formula; space group; case; theory; remark; result; lab value
Co7Ge4; Cm; -; r²SCAN; -; "maximum local moment m_max 1.54 μB; magnetization 0.00 T; spin polarization ratio at the Fermi energy (absolute value) 0.00 %"; -
Nd₂MgCu₂; #127; -; r²SCAN; -; "crystal elongation from the Wulff construction 1; flatness of the Wulff construction 1.06; area fraction of the dominant facet family in the Wulff shape 37 %; weighted surface energy of the Wulff shape 1.03 J m⁻²; formation energy ΔE_f for a 5 nm crystallite -0.001 eV/atom; equilibrium morphology sphericity 0.96"; -
B2 TmIr; -; -; r²SCAN; 4f levels left out; theoretical band gap E_g 0.00 eV; -
Zn11Mn6Fe6O32; R-3m; -; r2SCAN+U; -; volume per atom 10.5 Å³ per atom; -
MgCd₃Te₄; #121; interstitial hydrogen (Hᵢ); the study of a defect in DD-RSH-CAM (with r2SCAN+rVV10's lattice and size correction); -; "donor level below the CBM (DD-RSH-CAM) 1.00 eV; E_A − E_VBM of the defect (DD-RSH-CAM) 1.48 eV; DD-RSH-CAM depth of the defect's deepest level from the nearer band edge 1.00 eV; DD-RSH-CAM formation energy of H_i⁺ at the VBM referenced to H₂ gas 0.89 eV"; -
HfZnAsN; #129; -; HSE; -; theoretical band gap E_g 0.87 eV; -
NaCaPd₈Al₂; #129; -; r²SCAN; -; bulk modulus 118 GPa; -
Zr₁₁C₈; #12; -; r²SCAN; -; heat of formation -0.80 eV/atom; -
Mn₃Al₂Ge₃O₁₂ garnet; -; -; r2SCAN+U; the magnetic order is undecided; magnetization M 0.00 μB/atom; -
MgRe₂N₄; #58; -; HSE; -; theoretical band gap E_g 0.85 eV; -
molybdic oxide; #176; -; r²SCAN; -; "weighted surface energy of the Wulff shape 0.27 J m⁻²; area fraction of the dominant facet family in the Wulff shape 66 %; flatness of the Wulff construction 1; crystal elongation from the Wulff construction 1.88; equilibrium morphology sphericity 0.89; formation energy ΔE_f for a 5 nm crystallite -1.989 eV/atom"; -
BiGaO₄; #65; -; r²SCAN; -; "ρ_calc 8.07 g cm⁻³; E_compound − E_competing phases 80 meV atom⁻¹; energy of cohesion 4.10 eV/atom"; -
Li₂Ba₂AgAsTe₂; #186; -; r2SCAN+rVV10; -; theoretical band gap E_g 0.78 eV; -
Hf₃SnO₇; #14; -; DD-r2SCANH with spin-orbit coupling; -; energy by which the lowest direct gap exceeds the band gap with the DD-r2SCANH functional 0.24 eV; -
Sc₂RuSn; #225; -; r²SCAN; -; volume per atom 19.1 Å³ per atom; -
monoclinic Cu₂SiS₃; -; (110) face; r²SCAN; -; surface energy per unit area 0.42 J m⁻²; -
Na₆(BO₄)(BO₃); #2; -; HSE; -; "theoretical minimum direct band gap 4.93 eV; ρ_calc 2.46 g cm⁻³; E_compound − E_competing phases 44 meV atom⁻¹"; -
Ca9In2O12; P1; -; r²SCAN; -; bulk modulus 95 GPa; -
NaCu₂Mn₂V₃O₁₂; #15; -; HSE; -; theoretical minimum direct band gap 0.93 eV; -
K₁₅Sc₇Ir₈O₃₀; #12; -; HSE; -; "theoretical band gap with SOC 3.46 eV; ρ_calc 6.12 g cm⁻³; E_compound − E_competing phases 0 meV atom⁻¹"; -
NaNi₃₀Zn₂₀InGe₄; #12; -; r²SCAN; -; "ρ_calc 8.79 g cm⁻³; E_compound − E_competing phases 68 meV atom⁻¹; energy of cohesion 3.54 eV/atom; total DOS at the Fermi energy 0.41 per eV per atom"; -
Nb₃VO₆(SO₄)₄; #1; -; r2SCAN+rVV10; -; heat of formation -2.03 eV/atom; -
NaAgSnTe₂; #62; (001) face; r2SCAN+rVV10; -; surface energy per unit area 0.34 J m⁻²; -
Ta₁₇Se₃S₄; #12; -; r²SCAN; -; "ρ_calc 13.11 g cm⁻³; E_compound − E_competing phases 64 meV atom⁻¹; energy of cohesion 6.95 eV/atom; total DOS at the Fermi energy 0.52 per eV per atom"; -
Wadsley–Roth Nb₉VO₂₅; -; interstitial copper (Cuᵢ); r²SCAN; -; "excess volume of the cell with one added Cu atom over the pristine cell 8.7 Å³; M_tot(host cell + one Cu atom) − M_tot(host cell) 0.00 μB"; -
Cs₈Sn₇PoI₈O₄₈; #143; -; r2SCANh; -; theoretical band gap E_g 3.23 eV; -
Pb4PtIr3O14; C2/m; (001) surface; r²SCAN; perhaps lowered by a distortion; surface energy per unit area 1.11 J m⁻²; -
Na₃BiO₄; #13; -; r2SCAN+rVV10; -; volume per atom 12.7 Å³ per atom; volume 13.08 Å³/atom (diffraction)
Sn₆As₄OS; #8; -; r²SCAN; -; volume per atom 23.7 Å³ per atom; -
Bi₂O₂(SO₄); #15; -; HSE; -; volume per atom 13.3 Å³ per atom; -
BiGeTaO₆; #149; (0001) face; r²SCAN; -; surface energy per unit area 0.59 J m⁻²; -
Ge₃SiTe₄; #31; -; the study of doping limits (r2SCAN+rVV10, against HSE06's band edges); -; "E_CBM − E_pin for n-type doping 0.84 eV; p-type dopability limit above the valence band edge -0.19 eV"; -